Benchmark for Pb5Cu(SeO3)4Cl4 (C2/c)

### Volume
| source | value | notes |
|---|---|---|
| r2SCAN meta-GGA | 18.12 Å³/atom | calculated |
| r2SCAN+U | 18.11 Å³/atom | calculated |
| experiment | 18.39 Å³/atom | diffraction |

### Density
| source | value | notes |
|---|---|---|
| r2SCAN+U | 6.17 g/cm³ | calculated |
| r2SCAN meta-GGA | 6.17 g/cm³ | calculated |
| experiment | 6.011 g/cm³ | sarrabusite, monoclinic, calculated from X-ray cell |